Computed values

[r2SCAN meta-GGA] Cd6S5Te in C2: V/N = 26.8 Å³/atom
[HSE06+D3(BJ)] MgTe in R-3m: V/N = 30.5 Å³/atom [measured: MgTe (P63mc): volume 32.42 Å³/atom (diffraction)]
[DFT (PBEsol)] UPt in Cmcm (remark: doubtful: a label or description may not fit the structure that was computed): V/N = 20.2 Å³/atom [measured: volume 21.93 Å³/atom (diffraction)]
[DFT (PBEsol)] Ag5PdAl in P1, at 4 GPa: V/N = 15.6 Å³/atom
[HSE06 hybrid DFT] Hf6Zn4InPb in I4/mmm, +2% biaxial strain in the (001) plane: V/N = 19.9 Å³/atom
[PET-OMAD-S (machine-learned potential)] MoIr in R-3m: V/N = 14.6 Å³/atom [measured: MoIr (Pmma): volume 14.64 Å³/atom (diffraction)]
[DFT (PBEsol)] Ag6CdGa in P4/mmm: V/N = 16.8 Å³/atom
[r2SCAN meta-GGA] MgTi3Ni4 in R-3m: V/N = 13.5 Å³/atom